First-principles data

Within r2SCAN+SOC, NiAs-type NiBi (P63/mmc) (-1% uniaxial strain along [0001]) is found to have an atomic volume of 19 Å^3/atom.
Within rev-vdW-DF2, orthorhombic HgI₂NP (Amm2) (at 1 GPa) is found to have an atomic volume of 29 Å^3/atom.
orthorhombic Br₂F₂Ti (Cmmm) was studied in CHGNet 0.3.0+D3(BJ) (machine-learned potential), where its atomic volume equals 25 Å^3/atom.
Measurements on Rh (Fm-3m) find a volume of 13.75 Å³/atom (diffraction). cubic Rh (Fm3̄m) was studied in PBE, where its atomic volume equals 14 Å^3/atom.
Within r2SCAN, trigonal Ag₂CuSn (P3m1) (at 2 GPa) is found to have an atomic volume of 18 Å^3/atom.
HfZr3O8 (C222) was studied in MACE-MPA-0 (machine-learned potential), where its atomic volume equals 15 Å^3/atom.
Within PBEsol, monoclinic O₈Ru₃W (P2/m) (+1.5% biaxial strain in the (001) plane) is found to have an atomic volume of 11 Å^3/atom.
hexagonal ordered MnS₀.₅Se₀.₅ (P6̄m2) (+1% uniaxial strain along [1-100]) was studied in SevenNet-l3i5 (machine-learned potential) (remark: doubtful: it relaxed to a cell whose proportions differ from the given one's by over 8%), where its atomic volume equals 18 Å^3/atom.